## BeGa$_2$O$_4$ (beryllium gallium oxide) (space group I$\bar{4}$2d, No. 122)
DFT (r2SCAN) results
bulk modulus: 144 GPa

## Cr$_4$AlB$_4$ (chromium aluminum boride) (space group Immm, No. 71), (121) surface, NSP calculation
DFT-PBEsol results
work function: 4.89 eV

## Cu(BF$_4$)F (space group C2/m, No. 12)
r²SCAN+U+rVV10, with HSE06's ε∞ results
highest vibration at Γ, with the longitudinal shift: 1320 cm⁻¹
total width of the hyperbolic ranges: 382 cm⁻¹

## HfTiS6 (space group Pm), temperature: 300
r²SCAN+rVV10 results
lattice thermal conductivity in its best direction at 300 K by the Boltzmann equation in r2SCAN: 13.81 W/(m K)
mean lattice thermal conductivity with one isotope of each element at 300 K by the Boltzmann equation in r2SCAN: 7.64 W/(m K)
share of the heat-carrying phonons' scattering that is by four-phonon collisions at 300 K by the Boltzmann equation in r2SCAN: 10.4 %
free path beyond which half of the heat is carried at 300 K by the Boltzmann equation in r2SCAN: 43.5 nm
lattice thermal conductivity along a at 300 K by the Boltzmann equation in r2SCAN: 7.66 W/(m K)
lattice thermal conductivity along b at 300 K by the Boltzmann equation in r2SCAN: 13.81 W/(m K)

## V$_2$O$_5$ (vanadium oxide) (space group P2$_1$/c, No. 14)
r²SCANh results
remark: without LO-TO splitting
highest zone-center phonon: 1117 cm-1
lab value: V2O5 (Pmmn): highest zone-centre phonon 992 cm⁻¹ (Raman spectroscopy)

## NaYF$_4$ (sodium yttrium fluoride) (space group P4/nbm, No. 125), temperature: 300
Boltzmann equation in PET-MAD, on a structure that the potential relaxed and DFT didn't results
mean lattice thermal conductivity at 300 K by the Boltzmann equation in a learned potential: 3.30 W/(m K)
lattice thermal conductivity in its best direction at 300 K by the Boltzmann equation in a learned potential: 4.21 W/(m K)
lattice thermal conductivity in its worst direction at 300 K by the Boltzmann equation in a learned potential: 1.48 W/(m K)
ratio of the best direction's lattice thermal conductivity to the worst's at 300 K by the Boltzmann equation in a learned potential: 2.85
mean lattice thermal conductivity with one isotope of each element at 300 K by the Boltzmann equation in a learned potential: 3.30 W/(m K)
mean width of the phonons, as a share of their frequency, at 300 K by the Boltzmann equation in a learned potential: 5.00 %

## filled skutterudite CeFe4P12 (space group Im-3)
hybrid DFT (HSE06) results
share of the heat-carrying phonons' scattering that is by four-phonon collisions at 300 K by the Boltzmann equation in HSE06: 3.0 %

## Zr$_{10}$Ni$_{10}$Cu$_3$Sn$_4$Bi$_9$ (space group R3, No. 146)
DFT (r2SCAN) results
bulk modulus: 102 GPa

## Ni$_7$O$_8$ (nickel oxide) (space group Fm$\bar{3}$m, No. 225), double counting: following, bands: r2scan, kelvin: 600, wavelength: 633
r²SCAN+DMFT at 600 K with no U on the anions, paramagnetic, at long wavelengths results
long-wave refractive index by DMFT: 2.80

## Ga$_3$Al$_6$Sb$_5$As$_4$ (space group Imm2, No. 44)
r²SCAN+rVV10 results
formation energy: -0.36 eV/atom

## CaB2C14 (space group Fmm2)
DFT (r2SCAN) results
volume: 11.5 Å³/atom

## YZr$_2$B$_6$ (yttrium zirconium boride) (space group P6/mmm, No. 191), spin-orbit: if heavy
DFT (r2SCAN) results
resistivity at 300 K of a square wire 8 nm wide in r2SCAN, with any correction for spin-orbit coupling: 23.2 μΩ cm